DFT results

## β-CuCl, uniaxial strain ε = -0.8% along [1-100]
RPBE results
volume: 21.4 Å³ per atom
experimental value: unstrained CuCl (P63mc): volume 21.25 Å³/atom (diffraction)

## In4Se3S (P3m1)
GW (G₀W₀@PBE) results
calculated band gap: 0.92 eV